DFT results

monoclinic zirconia
functional: r2SCAN meta-GGA
lattice constant a: 5.156 Å
lattice constant b: 5.229 Å
lattice constant c: 5.332 Å
density: 5.770 g/cm³
mean distance to the nearest neighbour: 2.089 Å
β of the conventional cell: 99.38 °
measured: a = 5.145, b = 5.208 Å (monoclinic (baddeleyite), on the paper's own axes), density 5.69 g/cm³ (baddeleyite)

K2Li4UO6 in P-3m1
functional: HSE06 hybrid DFT
remark: doubtful
mean electron mass: 2.95 m_e

HfZrPdS6 in No. 1, -1% biaxial strain in the (010) plane
functional: HLE16
remark: doubtful
mean electron mass: 0.86 m_e

CoPd4In3 in No. 10, -0.8% biaxial strain in the (001) plane
functional: HSE06 hybrid DFT
net moment: 0.00 μB/atom

HfPd3 in Pm-3m
functional: DFT-LDA
density of states within about 0.2 eV of the Fermi level: 0.283 states/eV per atom
mean Fermi velocity: 2.777 10⁵ m/s

LiAgC2 in No. 187, -3% biaxial strain in the (0001) plane
functional: HSE12
calculated band gap: 2.49 eV

ordered Sr2Al2.5Ga0.5 in No. 38
functional: SevenNet-0 (machine-learned potential)
shear modulus (Hill average): 12.02 GPa
Young's modulus (Hill average): 32.05 GPa
Poisson's ratio (Hill average): 0.333
longitudinal speed of sound in a polycrystal: 3.970 km/s
transverse speed of sound in a polycrystal: 1.985 km/s
elastic Debye temperature: 212.9 K

C7H7NO2Se4 in No. 14, on the lattice of C7H7NO2S4
functional: r2SCAN+rVV10
hole mass (harmonic mean over directions): 2.529 m_e

HfVSe3Te in No. 6, spins alternating (001) planes
functional: r2SCAN+D3(BJ)
density of states within about 0.4 eV of the Fermi level: 0.475 states/eV per atom
spin polarisation near the Fermi level: 3.37 %
largest spin moment on one atom: 1.572 μB

CaAuGa6 in No. 123, at 5 GPa
functional: r2SCAN meta-GGA
change in volume: -6.554 %

ordered Zr0.75Ti0.25O2 in No. 65
functional: r2SCAN+rVV10
remark: doubtful: it includes the strain energy of another functional's geometry
energy of formation: -3.67 eV/atom

UNi4In in No. 216, +1% uniaxial strain along [110]
functional: DFT (PBEsol)
density: 11.73 g/cm³
mean distance to the nearest neighbour: 2.571 Å
shortest distance from U to its first shell of neighbours: 2.849 Å
longest distance from U to its first shell of neighbours: 3.003 Å
mean transverse strain: -0.332 %